[HSE06+D3] C10H12N2O4 [P-1]: average volume per atom = 9 Å³/atom [experiment: volume = 9.23 Å³/atom (294 K, diffraction)]
[HSE] In2Al5As6Sb [R3m], uniaxially strained by -0.75% along [1-100]: calculated band-gap energy = 0.3 eV
[GGA-PBEsol] Pd4Ag2ZnHg [P4/mmm]: compression modulus = 154 GPa
[r²SCAN] ZrTi2PdSi4 [Pm], +0.8% biaxial strain in the (010) plane: mean density of states in a window of roughly ±0.2 eV centred on EF = 0.420 states/eV per atom, ΔE vs. the undeformed cell = 1.189 meV per atom, ⟨σ∥⟩ (tension positive) = 1.624 GPa
[r2SCAN+D3(BJ)] LuHBrI [P3m1]: average volume per atom = 23 Å³/atom
[PET-OMat-S (machine-learned potential)] half-Heusler TiPdGe: VRH shear modulus G = 55.39 GPa, VRH Young's modulus = 146.2 GPa, relative energy E_rel (reference: Pnma structure) = 85.80 meV per atom, Poisson's ratio νH in the Hill approximation = 0.320, polycrystalline longitudinal elastic wave velocity vl = 5.415 km s⁻¹, transverse wave speed cT in a polycrystalline solid = 2.788 km s⁻¹
[PBEsol+DMFT] PdCu2Te6 [P-31m], +0.5% biaxial strain in the (0001) plane: largest persistent d-electron local moment in the paramagnet = 0.013 μ_B, maximum instantaneous local moment of a d shell = 0.811 μ_B, quasiparticle mass enhancement factor m*/mb = 1.005
[r²SCAN] Fe3Si [Fm-3m], +1.2% uniaxial strain along [001]: mean density of states in a window of roughly ±0.2 eV centred on EF = 0.662 states/eV per atom, average band velocity magnitude at EF = 4.388 10⁵ m/s, spin polarization near the Fermi level = -46.59 %, maximum local spin moment = 2.716 μ_B [experiment: unstrained Fe3Si (Fm-3m): ordered moment = 1.2 μB (for Fe)]
[HSE] TaCoNi2 [P4/mmm]: mean density of states in a window of roughly ±0.2 eV centred on EF = 0.134 states/eV per atom, VRH shear modulus G = 125.2 GPa, VRH Young's modulus = 322.6 GPa, elastic stiffness constant C11 = 379.5 GPa, elastic stiffness constant C12 = 212.1 GPa, elastic stiffness constant C13 = 176.7 GPa
[r2SCAN+D3(BJ)] BiS [P-3m1], applied [1-100]–[0001] shear of +3.6% (remark: doubtful): mean density of states in a window of roughly ±0.4 eV centred on EF = 0.135 states/eV per atom
[r2SCAN+D3(BJ)] C3H12AlN [R3m]: calculated lowest direct bandgap = 6.007 eV
[LDA] MnCdZn2 [I4/mmm]: mean density of states in a window of roughly ±0.4 eV centred on EF = 0.491 states/eV per atom, VRH shear modulus G = 39.36 GPa, VRH Young's modulus = 105.3 GPa, frequency of the highest optical mode at Γ in the computed cell = 216.8 cm⁻¹, maximum local spin moment = 3.175 μ_B, magnetocrystalline anisotropy energy (positive for an easy axis) = -0.017 meV per atom